DFT results

AgC6F5 (Cmcm, no. 63) by DFT (r2SCAN) (remark: doubtful: it includes the strain energy of another functional's geometry) -> E_f -0.7 eV per atom
Ag, -0.75% biaxial strain in the (110) plane by hybrid DFT (HSE06) -> V/N 18 Å³/atom [experiment: unstrained Ag (Fm-3m): volume = 16.87 Å³/atom (diffraction)]
CdLa2MnO6 (R3, no. 146), R3 order with 57% unlike pairs by hybrid DFT (HSE06) -> largest single-site spin moment (m_max) 2.775 μB, ΔE vs. R-3 order 61.69 meV atom⁻¹
LaFeIrAsP (C222, no. 21) by hybrid DFT (HSE06) -> N(E) within ~0.2 eV of EF 0.283 states/eV per atom
Mg3Ga3Si2SbO14 (P321, no. 150) by DFT (PBEsol) -> E_f -2.3 eV per atom
PdIr3Ge2 (P-6m2) by PET-OMat-S (machine-learned potential) -> minimum optical phonon frequency ω_min at the Γ point (imaginary modes negative) -56.09 cm⁻¹
K2Se5 (C2/m, no. 12), at 4 GPa by DFT (LDA) -> conduction-band effective mass 0.25 m_e
Ba2YAgO4 (P4/mmm), at 5 GPa by DFT (r2SCAN) -> calculated minimum direct band gap 2.272 eV
ZrTaSnS6 (Cm, no. 8) by r²SCAN+rVV10 -> calculated Eg 0.0 eV
Mg2Sc2O5 (P6_3/mmc, no. 194) by hybrid DFT (HSE06) -> calculated Eg 4.6 eV
Co6Ga5Ge (Cmmm, no. 65), spins alternating (001) planes by DFT (PBEsol) -> net magnetization 0.0 μB/atom
Pb5Hg2Se2Te5 (R3m, no. 160) by MACE-MPA-0 (machine-learned potential) (remark: without LO-TO splitting) -> highest phonon wavenumber at q = 0 (without LO–TO splitting) 150 cm⁻¹